Computed values

Crystal  Symmetry  System  Method  Remark  Result  experiment
Ta2MoGe2Si4  C2  neutral Si vacancy (next to 2 Ge, 3 Mo, 3 Si and 2 Ta), 27-atom cell, from the pure elements  LAK  doubtful: it includes the strain energy of another functional's geometry  formation enthalpy 1.00 eV  -
GaInZrSc  P4mm, no. 99  (110) facet, 8.7 Å slab  r²SCAN  -  electron work function 3.77 eV  -
RhMn3Ti4  Pmmm, no. 47  point defect Re_Mn (site 1 of 2), 1 out of 12  r²SCAN  doubtful  density of states within about 0.4 eV of the Fermi energy 0.688 states/eV per atom; spin polarisation in the vicinity of the Fermi level -61.46 %; net spin magnetic moment per cell 6.264 Bohr magnetons; maximum local spin moment 2.064 Bohr magnetons  -
Hf6N2O  P-31m  P substituting for N, 1 in 6  GGA-PBEsol  -  density of states within about 0.4 eV of the Fermi energy 0.626 states/eV per atom  -
Hg3Cd4Te7  C2, no. 5  -  r²SCAN  -  calculated largest Eg near the Fermi energy 0.363 eV; calculated HOMO-LUMO energy gap ΔEHL 0.363 eV  -
Sn2Pb3S2Se3  R3m, no. 160  -  MS0  doubtful: it includes the strain energy of another functional's geometry  formation energy from the elements -0.43 eV atom⁻¹  -
Cr3Si-type SnMo3  -  point defect As_Sn, 12.5% As doping  r²SCAN+D3(BJ)-ATM  -  density of states within about 0.4 eV of the Fermi energy 0.544 states/eV per atom  -
W2TiMoTe8  P3m1  As substituting for Te (site 8 of 8), 1 in 24  r²SCAN  -  density of states within about 0.4 eV of the Fermi energy 0.314 states/eV per atom  -
GeSi3C3Sn  P1, no. 1  point defect N_C (site 6 of 6), 1 out of 12  r²SCAN  doubtful: a label or description may not fit the structure that was computed  avg. dopant–NN distance (4 neighbors) 2.053 Å  -
CoTeBr  Pmmn  neutral Br-on-Te antisite, 24-atom cell  rVV10  -  density of states within about 0.4 eV of the Fermi energy 0.716 states/eV per atom; spin polarisation in the vicinity of the Fermi level -3.87 %; net spin magnetic moment per cell 0.937 Bohr magnetons; maximum local spin moment 0.521 Bohr magnetons  -
Sn4SbP2  R-3m, no. 166  (10-11) facet, 7.0 Å slab  GGA-PBEsol  -  electron work function 4.54 eV  -
AlNb4C3  P6_3/mmc, no. 194  point defect Si_C (site 1 of 2), 16.7% Si doping  r²SCAN  -  density of states within about 0.4 eV of the Fermi energy 0.459 states/eV per atom  -
SnZnO3  Pnc2, no. 30  neutral point defect Sn_Zn, supercell size: 40 atoms  DFT-LDA  -  calculated largest Eg near the Fermi energy 0.672 eV; calculated HOMO-LUMO energy gap ΔEHL 0.000 eV  undoped SnZnO3 (R-3): optical gap 3.7 eV (at an unstated temperature, by optical absorption)
CaKClBr2  Cmcm, no. 63  (100) facet, 8.4 Å slab  HSE  -  calculated electronic band gap 4.72 eV  -
Pd6MnSb  P4/mmm, no. 123  -  r²SCAN  -  a-axis lattice constant 3.981 Å; unit cell dimension c 7.864 Å; mass density 10.86 g cm⁻³; mean nearest-neighbour distance 2.782 Å; mean Sb–neighbor distance (12 nearest neighbors) 2.821 Å  -
Au5Sn4  I4/m  (001) surface, 8.1 Å film  GGA-PBEsol  -  electron work function 4.51 eV  -
MoNb2Ge6  C222, no. 21  (001) facet, 20.1 Å slab  OFR2  -  electron work function 4.10 eV  -
Al2Ag2Ba  P4/nmm, no. 129  (100) facet, 9.2 Å slab  HSE  doubtful: it includes the strain energy of another functional's geometry  surface energy σ 0.74 J/m²  -
Zn6HfSc5  -  (010)-oriented slab, slab thickness ca. 14 Å, Miller indices {110} in the underlying cubic lattice, Zr substitution at the outermost Sc positions  GGA-PBEsol  -  electron work function 4.11 eV  -
AlLu3O6  R-3, no. 148  neutral point defect Al_Lu, supercell size: 40 atoms  DSH  -  calculated largest Eg near the Fermi energy 7.365 eV; calculated HOMO-LUMO energy gap ΔEHL 7.365 eV  -
Mn2Fe2Co  Fmmm  -  SOGGA  doubtful: it includes the strain energy of another functional's geometry  formation energy from the elements 0.10 eV atom⁻¹  -
V4NbZr  F-43m, no. 216  point defect Sc_Zr, 1 out of 4  r²SCAN  -  a-axis lattice constant 7.228 Å; avg. dopant–NN distance (16 neighbors) 3.027 Å; per-atom volume change ΔV/V0 -0.057 %  -
chalcopyrite CuInS2  I-42d  Ir substituting for Cu, 1 in 8  SevenNet-l3i5 (machine-learned potential)  -  substitution energy 2.28 eV  -
PtSrPoO6  P312, no. 149  neutral point defect Vac_O, 27-atom cell, chemical potentials of the pure elements  DFT-LDA  doubtful: it includes the strain energy of another functional's geometry  formation enthalpy 2.63 eV  -
FeLa2LiO6  R-3, no. 148  point defect Ca_La, 1 out of 8  r²SCAN+rVV10  not the ground state  substitution energy 4.09 eV  -
Zr3Pd4P4  Immm  neutral P interstitial, 33-atom cell  GGA-PBEsol  doubtful: the cell, or its vacuum, may be too small for this result  density of states within about 0.4 eV of the Fermi energy 0.387 states/eV per atom  -
Ru2NbTi  P4/mmm, no. 123  neutral point defect Vac_Nb, 32-atom cell, chemical potentials of the pure elements  PET-OMat-S (machine-learned potential)  -  formation enthalpy 1.54 eV  -
Ni2Pt  C2/m, no. 12  (100) facet, 15.4 Å slab  MEAM (force field)  -  surface energy σ 2.18 J/m²  -
SnNb5Ge2  Fmmm, no. 69  neutral point defect Vac_Ge (site 1 of 2), 32-atom cell, chemical potentials of the pure elements  r²SCAN  -  formation enthalpy 2.87 eV  -
Ni6BSn2  Fm-3m, no. 225  (111) facet, 8.7 Å slab  GGA-PBEsol  -  electron work function 4.85 eV  -
scheelite-type VScO4  -  (001) facet, 5.3 Å slab  HISS  -  calculated minimum direct band gap 5.510 eV  bulk VScO4 (I41/amd): optical gap 3.49 eV (77 K, lowest band of the luminescence excitation spectrum)
BiCuO3  -  (100)-oriented slab, approximately 10 Å thick, indexed in the ordered unit cell, with P on the outermost Bi sites  r²SCAN  doubtful: the cell isn't fully relaxed  conduction band minimum below the vacuum level 6.38 eV  -